DFT results

According to r2SCAN, V5RhSi2 [P-4m2] (fixed V5RhGa2 cell) has an ab-plane electron-phonon resistivity at 300 K of 58.70 μΩ·cm, a ρ_c (phonon-limited, 300 K) of 51.92 μΩ·cm, an electron-phonon coupling parameter of 0.680 and an electron mean free path λ (300 K) of 2.238 nm. At the LDA level, ordered Ta0.5Nb0.5W [F-43m] shows a softest optical mode frequency at q = 0 (negative if unstable) of 165.6 cm^-1. According to r2SCAN, YPd2Ge2 [I4/mmm] (uniaxial strain ε = -0.5% along [100]) has an average volume per atom of 18 A^3/atom. At the HISS level, chalcopyrite LGSe shows a computed E_g of 3.7 eV. When LiGaSe2 (I-42d) is measured, the band gap is 3.3 eV (powder, diffuse reflectance). At the PBEsol level, CaS [P63/mmc] (+1% uniaxial strain along [11-20], other dimensions held) shows a strain energy of 0.734 meV per atom and a uniaxial stress (tension positive) of 1.048 GPa. At the r2SCAN level, Lu2PtAl3 [R-3m] shows a DOS near E_F (about ±0.2 eV) of 0.535 states/eV per atom, an orientationally averaged unscreened plasma frequency of 4.647 eV, a ħω_p,ab of 4.471 eV, a Drude plasma energy ħω_p along the c axis of 4.979 eV, a product of resistivity and electron mean free path, averaged over directions of 12.83 10⁻¹⁶ Ω m² and a ρλ perpendicular to the c-axis of 14.07 10⁻¹⁶ Ω m². At the PET-OMat-S (machine-learned potential) level, Sr9PN5 [Cm] shows a compression modulus of 39 GPa. At the HSE06 level, KBeSb [P63/mmc] shows a computed minimum vertical band gap of 1.800 eV. At the HSE06 level, HgZn2Te3 [P3m1] (remark: without LO-TO splitting) shows a top zone-centre optical mode of 184 cm^-1. According to PBEsol, TiHfNiAu [P4mm] has an E_f of -0.4 eV atom⁻¹. At the HSE06 level, MgPb3SnSe5 [R3m] shows an electron band mass of 0.23 m_0. At the PET-OMAD-S (machine-learned potential) level, Cu4As [I4/m] (uniaxial strain ε = -2.4% along [110]) shows an average volume per atom of 12 A^3/atom.